DFT results

Formula  Space group  Case  Functional  Remark  Result  experiment
ThIr2Si2  P4/nmm, No. 129  (001) biaxial strain, ε = -1.5%  SevenNet-0 (machine-learned potential)  without LO-TO splitting  highest optical phonon frequency at Γ 392 cm-1  -
NbMo2ReS8  P-6m2  -0.5% biaxial strain in the (0001) plane  PBE+D3(BJ)  -  strain along the (0001) plane normal 0.157 %  -
TaMoSe3Te  -  sheet, in-plane εxx = εyy = -2%  PET-OMat-S (machine-learned potential)  -  energy relative to the unstrained structure 7.743 meV per atom; average in-plane stress (tensile positive) -1.833 N/m  -
alpha-gallium(III) nitride  -  (11-20) biaxial strain, ε = +3%  LDA  without LO-TO splitting  highest optical phonon frequency at Γ 650 cm-1  unstrained GaN (P63mc): highest zone-centre phonon = 692 cm⁻¹ (300 K, inelastic x-ray scattering)
Ag3Pt  Pm-3m  +1.5% biaxial strain in the (001) plane  MS2  -  average Fermi velocity 8.460 10⁵ m/s  -
Mn6Pd7Al13  R-3, No. 148  -  PBE  -  V/N 14.4 Å³/atom  -
GaAl2As2Sb  P3m1, No. 156  -  PET-OMAD-S (machine-learned potential)  without LO-TO splitting  highest optical phonon frequency at Γ 354 cm-1  -
Li2ClBr  R-3m  -  PBEsol  -  single-crystal elastic constant C33 58.62 GPa; single-crystal elastic constant C44 23.83 GPa; Poisson's ratio from the Hill-averaged bulk and shear moduli 0.208; longitudinal wave velocity of the polycrystalline aggregate 4.583 km/s; isotropic aggregate VS 2.782 km/s; Debye temperature ΘD from the average sound velocity 347.2 K  -
GeSe  -  sheet, +3% biaxial strain in its plane  HSEsol  -  E_vac − E_CBM 3.53 eV  -
In3Al3P2As4  Cm, No. 8  -  PET-OMat-S (machine-learned potential)  -  minimum optical phonon frequency ω_min at the Γ point (imaginary modes negative) 46.92 cm-1  -
RbKMg2F6  Fm-3m, No. 225  -  SevenNet-l3i5 (machine-learned potential)  -  minimum optical phonon frequency ω_min at the Γ point (imaginary modes negative) 107.3 cm-1  -
CsGaSeTe  Pmm2  -  PBEsol  -  V/N 38.2 Å³/atom  -
MgZn2O3  Cmc21  -  AM05  -  E_f -1.94 eV/atom  -
K3SbTe4  R3c, No. 161  uniaxial [11-20] strain of -2.4%, laterally clamped  PBE  -  hole effective mass (harmonic mean over directions) 0.919 m_0; energy relative to the unstrained structure 1.050 meV per atom; uniaxial normal stress (compression negative) -0.364 GPa  -
SiSn  R-3m, No. 166  -  GFN1-xTB (tight binding)  -  V/N 27.4 Å³/atom  -
LuCuSn  P6_3mc, No. 186  -  PBE  -  E_f -0.51 eV/atom  -